{"formula": "α-ThSiO₄", "xc": "Boltzmann equation in r2SCAN", "r2SCAN BTE coherent share of κ_lat at 300 K [%]": 1.94, "r2SCAN Boltzmann-transport lattice thermal conductivity anisotropy (highest/lowest direction) at 300 K": 1.25, "lattice thermal conductivity along the least conductive direction at 300 K (BTE, r2SCAN) [W/m-K]": 14.17, "mean relative phonon linewidth at 300 K (r2SCAN) [%]": 0.9, "r2SCAN BTE lattice thermal conductivity at 300 K, averaged over x, y and z [W/m-K]": 15.37}
{"formula": "ordered Ga₀.₇₅Al₀.₂₅N", "sg": "Pm", "xc": "Boltzmann equation in r2SCAN", "r2SCAN BTE coherent share of κ_lat at 300 K [%]": 0.00, "r2SCAN Boltzmann-transport lattice thermal conductivity anisotropy (highest/lowest direction) at 300 K": 1.30, "lattice thermal conductivity along the least conductive direction at 300 K (BTE, r2SCAN) [W/m-K]": 126.26, "r2SCAN Boltzmann-equation mean phonon linewidth relative to frequency at 300 K [%]": 0.30, "r2SCAN BTE lattice thermal conductivity at 300 K, averaged over x, y and z [W/m-K]": 141.04, "average lattice thermal conductivity at 300 K for a grain size of 20 nm (r2SCAN) [W/m-K]": 13.1}
{"formula": "CdI2-type SnSe₂", "xc": "Boltzmann equation in r2SCAN+rVV10", "r2SCAN BTE coherent share of κ_lat at 300 K [%]": 1.00, "r2SCAN Boltzmann-transport lattice thermal conductivity anisotropy (highest/lowest direction) at 300 K": 6.48, "lattice thermal conductivity along the least conductive direction at 300 K (BTE, r2SCAN) [W/m-K]": 1.49, "r2SCAN Boltzmann-equation mean phonon linewidth relative to frequency at 300 K [%]": 1.50, "r2SCAN BTE lattice thermal conductivity at 300 K, averaged over x, y and z [W/m-K]": 6.95, "lab value": "thermal conductivity 6.9 W/(m K) (single crystal, in the basal plane, 300 K, laser flash)"}
{"formula": "CaCdSn₂As₄", "sg": "I-4", "xc": "Boltzmann equation in r2SCAN+rVV10", "r2SCAN BTE coherent share of κ_lat at 300 K [%]": 11.02, "r2SCAN Boltzmann-transport lattice thermal conductivity anisotropy (highest/lowest direction) at 300 K": 1.21, "lattice thermal conductivity along the least conductive direction at 300 K (BTE, r2SCAN) [W/m-K]": 1.03, "r2SCAN Boltzmann-equation mean phonon linewidth relative to frequency at 300 K [%]": 3.13, "isotropically averaged lattice contribution to the thermal conductivity at 300 K (vdW-corrected r2SCAN) [W/m-K]": 1.18}
{"formula": "Al₂Si₂O₇", "sg": "P2₁/c", "xc": "Boltzmann equation in r2SCAN", "r2SCAN BTE coherent share of κ_lat at 300 K [%]": 2.73, "r2SCAN Boltzmann-transport lattice thermal conductivity anisotropy (highest/lowest direction) at 300 K": 1.27, "lattice thermal conductivity along the least conductive direction at 300 K (BTE, r2SCAN) [W/m-K]": 16.82, "r2SCAN Boltzmann-equation mean phonon linewidth relative to frequency at 300 K [%]": 0.97, "r2SCAN BTE lattice thermal conductivity at 300 K, averaged over x, y and z [W/m-K]": 18.98, "average lattice thermal conductivity at 300 K for a grain size of 20 nm (r2SCAN) [W/m-K]": 5.68}
{"formula": "ZrGe₂O₆", "sg": "P-31m", "xc": "Boltzmann equation in r2SCAN", "r2SCAN BTE coherent share of κ_lat at 300 K [%]": 3.00, "r2SCAN Boltzmann-transport lattice thermal conductivity anisotropy (highest/lowest direction) at 300 K": 1.12, "lattice thermal conductivity along the least conductive direction at 300 K (BTE, r2SCAN) [W/m-K]": 15.90, "mean relative phonon linewidth at 300 K (r2SCAN) [%]": 1.2, "r2SCAN BTE lattice thermal conductivity at 300 K, averaged over x, y and z [W/m-K]": 17.13}
{"formula": "ordered CuGa₀.₅Al₀.₅O₂", "sg": "P-3m1", "xc": "Boltzmann equation in r2SCAN", "r2SCAN BTE coherent share of κ_lat at 300 K [%]": 1.00, "r2SCAN Boltzmann-transport lattice thermal conductivity anisotropy (highest/lowest direction) at 300 K": 1.61, "lattice thermal conductivity along the least conductive direction at 300 K (BTE, r2SCAN) [W/m-K]": 32.56, "r2SCAN Boltzmann-equation mean phonon linewidth relative to frequency at 300 K [%]": 1.80, "directionally averaged lattice contribution to the thermal conductivity at 300 K (DFT, r2SCAN) [W/m-K]": 39.2}
{"formula": "CdZn₂Te₃", "sg": "Cc", "xc": "Boltzmann equation in r2SCAN+rVV10", "r2SCAN BTE coherent share of κ_lat at 300 K [%]": 2.03, "r2SCAN Boltzmann-transport lattice thermal conductivity anisotropy (highest/lowest direction) at 300 K": 1.14, "lattice thermal conductivity along the least conductive direction at 300 K (BTE, r2SCAN) [W/m-K]": 5.47, "mean phonon Γ/ω (r2SCAN+vdW, 300 K) [%]": 1.3, "r2SCAN BTE lattice thermal conductivity at 300 K, averaged over x, y and z [W/m-K]": 5.88}
{"formula": "Na2SO3", "sg": "P-3", "xc": "Boltzmann equation in r2SCAN", "r2SCAN BTE coherent share of κ_lat at 300 K [%]": 41.10, "r2SCAN Boltzmann-transport lattice thermal conductivity anisotropy (highest/lowest direction) at 300 K": 1.46, "lattice thermal conductivity along the least conductive direction at 300 K (BTE, r2SCAN) [W/m-K]": 0.87, "r2SCAN Boltzmann-equation mean phonon linewidth relative to frequency at 300 K [%]": 7.87, "directionally averaged lattice contribution to the thermal conductivity at 300 K (DFT, r2SCAN) [W/m-K]": 1.14}
{"formula": "YSc2N3", "sg": "P-3m1", "xc": "Boltzmann equation in r2SCAN", "r2SCAN BTE coherent share of κ_lat at 300 K [%]": 2.64, "r2SCAN Boltzmann-transport lattice thermal conductivity anisotropy (highest/lowest direction) at 300 K": 1.11, "lattice thermal conductivity along the least conductive direction at 300 K (BTE, r2SCAN) [W/m-K]": 14.85, "r2SCAN Boltzmann-equation mean phonon linewidth relative to frequency at 300 K [%]": 1.70, "r2SCAN BTE lattice thermal conductivity at 300 K, averaged over x, y and z [W/m-K]": 15.89}
{"formula": "ZnAlSbTe", "sg": "R3m", "xc": "Boltzmann equation in r2SCAN+rVV10", "r2SCAN BTE coherent share of κ_lat at 300 K [%]": 0.00, "r2SCAN Boltzmann-transport lattice thermal conductivity anisotropy (highest/lowest direction) at 300 K": 1.11, "lattice thermal conductivity along the least conductive direction at 300 K (BTE, r2SCAN) [W/m-K]": 15.23, "r2SCAN Boltzmann-equation mean phonon linewidth relative to frequency at 300 K [%]": 0.70, "isotropically averaged lattice contribution to the thermal conductivity at 300 K (vdW-corrected r2SCAN) [W/m-K]": 16.3}
{"formula": "Ba₂ZnN₂", "sg": "I4/mmm", "xc": "Boltzmann equation in r2SCAN", "r2SCAN BTE coherent share of κ_lat at 300 K [%]": 7.00, "r2SCAN Boltzmann-transport lattice thermal conductivity anisotropy (highest/lowest direction) at 300 K": 1.23, "lattice thermal conductivity along the least conductive direction at 300 K (BTE, r2SCAN) [W/m-K]": 2.62, "r2SCAN Boltzmann-equation mean phonon linewidth relative to frequency at 300 K [%]": 4.40, "directionally averaged lattice contribution to the thermal conductivity at 300 K (DFT, r2SCAN) [W/m-K]": 2.83}
{"formula": "Bi₂TeS₂", "sg": "R-3m", "xc": "Boltzmann equation in r2SCAN+rVV10", "r2SCAN BTE coherent share of κ_lat at 300 K [%]": 8.46, "r2SCAN Boltzmann-transport lattice thermal conductivity anisotropy (highest/lowest direction) at 300 K": 3.26, "lattice thermal conductivity along the least conductive direction at 300 K (BTE, r2SCAN) [W/m-K]": 0.73, "r2SCAN Boltzmann-equation mean phonon linewidth relative to frequency at 300 K [%]": 4.53, "isotropically averaged lattice contribution to the thermal conductivity at 300 K (vdW-corrected r2SCAN) [W/m-K]": 1.83}
{"formula": "alpha-MnSe", "sg": "Fm-3m", "xc": "Boltzmann equation in r2SCAN", "r2SCAN BTE coherent share of κ_lat at 300 K [%]": 3.59, "r2SCAN Boltzmann-equation mean phonon linewidth relative to frequency at 300 K [%]": 3.71}
{"formula": "InO", "sg": "I4/mmm", "xc": "Boltzmann equation in r2SCAN+rVV10", "r2SCAN BTE coherent share of κ_lat at 300 K [%]": 0.85, "r2SCAN Boltzmann-transport lattice thermal conductivity anisotropy (highest/lowest direction) at 300 K": 1.26, "lattice thermal conductivity along the least conductive direction at 300 K (BTE, r2SCAN) [W/m-K]": 20.66, "r2SCAN Boltzmann-equation mean phonon linewidth relative to frequency at 300 K [%]": 1.71, "isotropically averaged lattice contribution to the thermal conductivity at 300 K (vdW-corrected r2SCAN) [W/m-K]": 24.3}
{"formula": "ordered GaSb₀.₅P₀.₅", "sg": "R3m", "xc": "Boltzmann equation in r2SCAN", "r2SCAN BTE coherent share of κ_lat at 300 K [%]": 0.22, "r2SCAN Boltzmann-equation mean phonon linewidth relative to frequency at 300 K [%]": 0.74}
{"formula": "Ag₃SnTe₄", "sg": "I-42m", "xc": "Boltzmann equation in r2SCAN+rVV10", "r2SCAN BTE coherent share of κ_lat at 300 K [%]": 5.90, "r2SCAN Boltzmann-equation mean phonon linewidth relative to frequency at 300 K [%]": 4.57}
{"formula": "RuSi₄P₄", "sg": "P1", "xc": "Boltzmann equation in r2SCAN", "r2SCAN BTE coherent share of κ_lat at 300 K [%]": 0.15, "r2SCAN Boltzmann-transport lattice thermal conductivity anisotropy (highest/lowest direction) at 300 K": 1.15, "κ_lat along the lowest-conductivity axis (T = 300 K, r²SCAN) [W/m-K]": 38.0, "r2SCAN Boltzmann-equation mean phonon linewidth relative to frequency at 300 K [%]": 0.27, "r2SCAN BTE lattice thermal conductivity at 300 K, averaged over x, y and z [W/m-K]": 40.80}
{"formula": "Y₂TeO₆", "sg": "P2₁2₁2₁", "xc": "Boltzmann equation in r2SCAN", "r2SCAN BTE coherent share of κ_lat at 300 K [%]": 8.20, "r2SCAN Boltzmann-transport lattice thermal conductivity anisotropy (highest/lowest direction) at 300 K": 1.11, "lattice thermal conductivity along the least conductive direction at 300 K (BTE, r2SCAN) [W/m-K]": 4.16, "mean relative phonon linewidth at 300 K (r2SCAN) [%]": 1.6, "directionally averaged lattice contribution to the thermal conductivity at 300 K (DFT, r2SCAN) [W/m-K]": 4.34}
{"formula": "Ba₃Si₂As₄", "sg": "C2/c", "xc": "Boltzmann equation in r2SCAN", "r2SCAN BTE coherent share of κ_lat at 300 K [%]": 12.51, "r2SCAN Boltzmann-transport lattice thermal conductivity anisotropy (highest/lowest direction) at 300 K": 1.46, "lattice thermal conductivity along the least conductive direction at 300 K (BTE, r2SCAN) [W/m-K]": 0.97, "r2SCAN Boltzmann-equation mean phonon linewidth relative to frequency at 300 K [%]": 2.09, "directionally averaged lattice contribution to the thermal conductivity at 300 K (DFT, r2SCAN) [W/m-K]": 1.14}
{"formula": "ZnBeSe₂", "sg": "I-42d", "xc": "Boltzmann equation in r2SCAN", "r2SCAN BTE coherent share of κ_lat at 300 K [%]": 0.98, "r2SCAN Boltzmann-transport lattice thermal conductivity anisotropy (highest/lowest direction) at 300 K": 1.02, "lattice thermal conductivity along the least conductive direction at 300 K (BTE, r2SCAN) [W/m-K]": 17.76, "r2SCAN Boltzmann-equation mean phonon linewidth relative to frequency at 300 K [%]": 0.55, "r2SCAN BTE lattice thermal conductivity at 300 K, averaged over x, y and z [W/m-K]": 17.89, "average lattice thermal conductivity at 300 K for a grain size of 20 nm (r2SCAN) [W/m-K]": 3.52}
{"formula": "SrBi2O6", "sg": "P-31m", "xc": "Boltzmann equation in r2SCAN+rVV10", "r2SCAN BTE coherent share of κ_lat at 300 K [%]": 2.50, "r2SCAN Boltzmann-transport lattice thermal conductivity anisotropy (highest/lowest direction) at 300 K": 1.83, "lattice thermal conductivity along the least conductive direction at 300 K (BTE, r2SCAN) [W/m-K]": 4.16, "r2SCAN Boltzmann-equation mean phonon linewidth relative to frequency at 300 K [%]": 1.27, "r2SCAN BTE lattice thermal conductivity at 300 K, averaged over x, y and z [W/m-K]": 6.46}
{"formula": "LiCuIn₂Se₄", "sg": "I-4", "xc": "Boltzmann equation in r2SCAN+rVV10", "r2SCAN BTE coherent share of κ_lat at 300 K [%]": 1.23, "r2SCAN Boltzmann-transport lattice thermal conductivity anisotropy (highest/lowest direction) at 300 K": 1.07, "lattice thermal conductivity along the least conductive direction at 300 K (BTE, r2SCAN) [W/m-K]": 5.56, "mean phonon Γ/ω (r2SCAN+vdW, 300 K) [%]": 1.6, "r2SCAN BTE lattice thermal conductivity at 300 K, averaged over x, y and z [W/m-K]": 5.69}
{"formula": "ordered ZnSe₀.₅S₀.₅", "sg": "P-4m2", "xc": "Boltzmann equation in r2SCAN", "r2SCAN BTE coherent share of κ_lat at 300 K [%]": 0.40, "r2SCAN Boltzmann-transport lattice thermal conductivity anisotropy (highest/lowest direction) at 300 K": 1.13, "lattice thermal conductivity along the least conductive direction at 300 K (BTE, r2SCAN) [W/m-K]": 17.62, "r2SCAN Boltzmann-equation mean phonon linewidth relative to frequency at 300 K [%]": 1.36, "directionally averaged lattice contribution to the thermal conductivity at 300 K (DFT, r2SCAN) [W/m-K]": 19.2}